First-principles data

r²SCAN+D3(BJ) run on HfSe3 (hafnium triselenide) [No. 63], at 1 GPa (remark: doubtful) finished: cell volume per atom = 23.2 Å3/atom
PBEsol+SOC run on Pt3Mo [No. 221], +1.5% biaxial strain in the (001) plane finished: DOS within ~0.2 eV of EF = 1.167 states/eV per atom, maximum site-projected spin moment = 1.151 μ_B, largest absolute orbital contribution to an atom's magnetic moment = 0.031 μ_B
EAM (force field) run on PtW2Ta [No. 225] finished: bulk modulus = 248 GPa
LDA run on CuCo4Se8 [No. 216], +1% biaxial strain in the (111) plane finished: DOS within ~0.4 eV of EF = 0.597 states/eV per atom
r²SCAN run on α-B2O3 [P3121], started as P31 finished: cell volume per atom = 9.1 Å3/atom; vs measured: volume = 9.05 Å³/atom (diffraction)
HSE06 run on NiB4 [R-3m], -0.8% biaxial strain in the (0001) plane finished: cell volume per atom = 7.1 Å3/atom
r²SCAN run on Pd4Si [P4/nmm], +3.6% shear strain between [100] and [001] finished: ⟨dNN⟩ = 2.465 Å, shortest Pd–neighbor distance in the first coordination shell = 2.357 Å, distance from Pd to its farthest first-shell neighbor = 2.872 Å
HSE06 run on Y5BSe4 [I4/m] (remark: doubtful: it includes the strain energy of another functional's geometry) finished: ΔHf = -1.76 eV per atom
optB86b-vdW run on CoPtAl2 [P21], +1.5% uniaxial strain along [100] finished: calculated electronic band gap = 0.00 eV
MS0 run on GaSc3Se3S3 [No. 146], on the lattice of Sc3InSe3S3 finished: calculated electronic band gap = 1.29 eV
LDA run on CaSnI4 [C2/m] finished: hole conductivity effective mass (directional harmonic mean) = 0.504 m_0
HSE06 run on NbZr2CrN4 [No. 119], spins alternating (001) planes finished: net magnetization = 0.00 μB per atom
SCAN run on L10 CoPt [No. 123] (remark: not the ground state) finished: cell volume per atom = 13.4 Å3/atom; vs measured: volume = 13.34 Å³/atom (diffraction)
PBEsol run on In5CaO8 [No. 216], at 10 GPa finished: DOS within ~0.4 eV of EF = 0.081 states/eV per atom
r²SCAN run on γ-Si3N4 [Fd-3m], +1.6% uniaxial strain along [110] finished: cell volume per atom = 8.3 Å3/atom; vs measured: unstrained Si3N4 (P63/m): volume = 10.39 Å³/atom (200 K, diffraction)
PBEsol0 run on Ag2SnS2Te [Imm2] finished: calculated electronic band gap = 1.55 eV
PBEsol run on RuCo8 [No. 139] (remark: without LO-TO splitting) finished: highest-frequency Γ mode without LO–TO splitting = 274 cm-1
optB86b-vdW run on In4Fe [No. 229] finished: net magnetization = 0.36 μB per atom
vdW-DF2 run on CoCl3 (cobalt trichloride) [No. 148] finished: elastic stiffness constant C33 = 29.72 GPa, elastic stiffness constant C44 = 4.99 GPa, ν (Hill average) = 0.281
AM05 run on CoTaScSi2 [No. 12], on the lattice of ScZrCoSi2 finished: calculated electronic band gap = 0.00 eV
MACE-MPA-0 (machine-learned potential) run on Cu4SrBa3O8 [No. 8] finished: ΔHf = -1.78 eV per atom
PBEsol+SOC run on MnWVGe [No. 216] (remark: not the ground state; doubtful) finished: DOS within ~0.2 eV of EF = 0.829 states/eV per atom
HSE06 run on ordered CaTe0.8Se0.2 [No. 12] finished: calculated electronic band gap = 2.36 eV
HSE06 run on GaAl6P2As5 [Imm2] finished: calculated lowest direct band-gap energy E_dir = 2.128 eV